Task: estimate the PBEsol result for the (110) surface of MgO (space group Fm-3m) (15.0 Å film).
Answer: computed smallest direct gap 2.132 eV
As measured, bulk MgO (NaCl type, Fm-3m) has a band gap of 8.0 eV.

Q: What does r²SCAN give for an ordered Hf0.5Zr0.5O2(010) slab (space group Pmmn, #59) (thickness t = 7.2 Å)?
A: The computed smallest direct gap is 4.115 eV.

Q: What does HSE06@PBE give for a sheet of Ge2SSe (space group Pmc21) (1 layer)?
A: The computed smallest direct gap is 1.808 eV.
As measured, bulk Ge2SSe (alloy, Pnma) has a smallest direct gap of 1.38 eV (polarised absorption and photoreflectance).

Q: What does PBE0@PBE give for a β-KBiS2(11-20) slab (thickness t = 6.1 Å)?
A: The computed smallest direct gap is 2.041 eV.
When bulk KBiS2 (alloy, Fm-3m) is measured, the band gap is 1.23 eV (diffuse reflectance).

Q: What does PBEsol0 give for PbFCl-type ZrOS?
A: The computed smallest direct gap is 2.260 eV.

Q: What does HSE06@PBE give for BaSnS2 (space group P21/c, #14)?
A: The computed smallest direct gap is 2.407 eV.
Experiment gives it a band gap of 2.4 eV (monoclinic).

Task: estimate the HSE06 result for Bi2O2Se (space group I4/mmm).
Answer: computed smallest direct gap 2.053 eV

Task: estimate the PBE0@PBE result for ordered In0.5Ga0.5Se (space group R3m, #160) (remark: doubtful: the step to a band edge, which was taken from another method's bands, may not hold here).
Answer: computed smallest direct gap 1.225 eV

Task: estimate the PBEsol result for GeSiN2O (space group P21).
Answer: computed smallest direct gap 3.813 eV

Task: estimate the rev-vdW-DF2 result for ordered WS0.25Se1.75 (space group Cm, #8).
Answer: computed smallest direct gap 1.325 eV

Q: What does HSEsol give for an ordered PbS0.5Te0.5(11-20) slab (space group R-3m, #166) (thickness t = 6.7 Å)?
A: The computed smallest direct gap is 0.542 eV.

Q: What does HSE06@PBE give for a Tl3AsSe3(11-20) slab (space group R3m, #160) (thickness t = 4.9 Å)?
A: The computed smallest direct gap is 2.370 eV.
Experiment gives bulk Tl3AsSe3 (R3m) a band gap of 1.3 eV.

Task: estimate the HSE06@PBE result for the (100) surface of RbAuO2 (space group Cmcm) (4.7 Å film).
Answer: computed smallest direct gap 3.646 eV

Task: estimate the RPBE result for ordered Sc0.5In0.5N (space group C2/m, #12).
Answer: computed smallest direct gap 1.553 eV

Q: What does HSE06@PBE give for 3R-MoSe2 (space group R3m)?
A: The computed smallest direct gap is 2.030 eV.
As measured, MoSe2 (P63/mmc) has a smallest direct gap of 1.47 eV (single crystal, optical absorption).

Task: estimate the HSE06@PBE result for an α-cristobalite SiO2(001) slab (thickness t = 8.9 Å).
Answer: computed smallest direct gap 5.438 eV
Experiment gives bulk SiO2 (P42/mnm) an optical gap of 8.75 eV (single crystal, 290 K, optical absorption threshold).

Q: What does HSE06@PBE give for an ordered Ba0.5Sr0.5O2(100) slab (space group Pmn21, #31) (thickness t = 7.6 Å)?
A: The computed smallest direct gap is 3.915 eV.

Task: estimate the PBE result for a GeSi2C2Sn(010) slab (space group Cm, #8) (thickness t = 3.4 Å).
Answer: computed smallest direct gap 1.406 eV

Q: What does PBE give for a freestanding sheet of HfZr2Se6 (space group R-3, #148) (4 monolayers)?
A: The computed smallest direct gap is 1.192 eV.

Q: What does revPBE+D3 give for a GeSi2N4(010) slab (space group P21/m, #11) (thickness t = 5.9 Å)?
A: The computed smallest direct gap is 1.623 eV.

Task: estimate the HSE06@PBE result for an AuTeI(001) slab (space group P21/c, #14) (thickness t = 14.3 Å).
Answer: computed smallest direct gap 1.653 eV
Experimentally, bulk AuTeI (P21/c) has an optical gap of 0.9 eV (approximate value, spectral reflectance).

Task: estimate the r²SCAN+D3(BJ) result for a sheet of AlSe (space group C2/m) (3 layers).
Answer: computed smallest direct gap 2.678 eV

Task: estimate the HSE06 result for the (010) surface of wolframite-type MgWO4 (space group P2/c) (17.3 Å film).
Answer: computed smallest direct gap 4.873 eV
As measured, bulk MgWO4 (P2/c) has a band gap of 4.95 eV (77 K, excitation threshold of thermally stimulated luminescence).

Q: What does HSE06@PBE give for a Nb2O5(010) slab (space group Pmmn, #59) (thickness t = 12.9 Å)?
A: The computed smallest direct gap is 4.221 eV.
Measurements on bulk Nb2O5 (orthorhombic, Pbam) find a band gap of 3.5 eV.